First-principles data

Within GGA-PBEsol, Li2CN2 (space group I4/mmm) (ε_biax = -1.5% in the (001) plane) is found to have a cell length a of 3.603 angstrom, a c-axis lattice parameter of 8.775 angstrom, a mass density of 1.572 g/cc, an average nearest-neighbour interatomic distance of 1.557 angstrom, a shortest bond length from N to its first coordination sphere of 1.234 angstrom and a maximum first-shell N–neighbour separation r_max of 1.234 angstrom. In the lab, unstrained Li2CN2 (tetragonal, I4/mmm) shows a = 3.69, c = 8.67 Å and a density of 1.51 g/cm³. Within PBE+D4, LiNO3 (space group R-3c) (+0.8% biaxial strain in the (0001) plane) is found to have a cell volume per atom of 10.0 Å^3/atom. RuIrGeV (space group P4mm) was studied in r2SCAN+SOC, where its mean density of states in a window of roughly ±0.2 eV centred on E_F equals 0.782 states/eV per atom and its Fermi-surface average of v_F equals 3.786 10⁵ m/s. AgAl (space group I41/amd) was studied in PET-OMAD-S (machine-learned potential), where its cell volume per atom equals 16.1 Å^3/atom. When AgAl (R-3m) is measured, the volume is 17.18 Å³/atom (diffraction).